First-principles data

Within HSE, the (001) face of CaLiSb (space group Pnma) (d_slab = 8.2 Å) is found to have an ionization energy of 3.13 eV. Within r²SCAN, the (10-10) face of CoRu3 (space group P6_3/mmc) (d_slab = 9.1 Å) (remark: doubtful) is found to have an electron work function of 4.79 eV. As4Au4BiPd4Sb3Sr4 (space group I4mm) was studied in rVV10, where its density of states within about 0.4 eV of the Fermi energy equals 0.421 states/eV per atom. Fe replacing Sn (FeSn) in NSc2SnTi (space group P4/mmm) (dopant: Fe, 12.5%) was studied in r²SCAN, where its spin polarisation near the Fermi level equals -2.08 % and its maximum local spin moment equals 2.801 Bohr magnetons. Within HSE, Sc substituting for Ag in AgInTe2 (space group I-42d) (1 in 8) is found to have a calculated largest gap near EF of 0.922 eV and a calculated energy gap between occupied and unoccupied states of 0.000 eV. Measurements on undoped AgInTe2 (I-42d) find a band gap of 1.04 eV. The (100) face of K2O4PTl (space group Imm2) (d_slab = 8.5 Å) was studied in LDA, where its ionization energy equals 5.06 eV. The (11-20) face of C2GaZnZr4 (space group P-6m2) (d_slab = 8.2 Å) was studied in HSE, where its electron work function equals 2.90 eV. Within HSE03, the (110) face of NiRh8 (space group I4/mmm) (d_slab = 22.5 Å) is found to have an electron work function of 5.18 eV. A neutral Au antisite on the Sc site (AuSc) (site 2 of 2) in AuGaSc (space group P-6m2) (calculated in a cell of 36 atoms) was studied in GGA-PBEsol, where its density of states within about 0.4 eV of the Fermi energy equals 0.512 states/eV per atom. Within r2SCAN+D3(BJ)-ATM, Cu replacing Be (CuBe) in strontium fluoroberyllate (space group P2_1/c) (1 out of 8) is found to have a net spin magnetic moment per cell of 1 Bohr magnetons and a maximum local spin moment of 0.769 Bohr magnetons. Within AM05, O3TiV (space group R3c) (remark: not the ground state; doubtful: it includes the strain energy of another functional's geometry) is found to have a ΔH_mix relative to V2O3 (R-3c) and Ti2O3 (R-3c) of 3.282 meV atom⁻¹. The (110) face of Co2HfSc (space group P4/mmm) (d_slab = 8.8 Å) was studied in MS1, where its density of states within about 0.2 eV of the Fermi energy equals 0.566 states/eV per atom, its spin polarisation near the Fermi level equals 4.15 % and its maximum local spin moment equals 1.358 Bohr magnetons.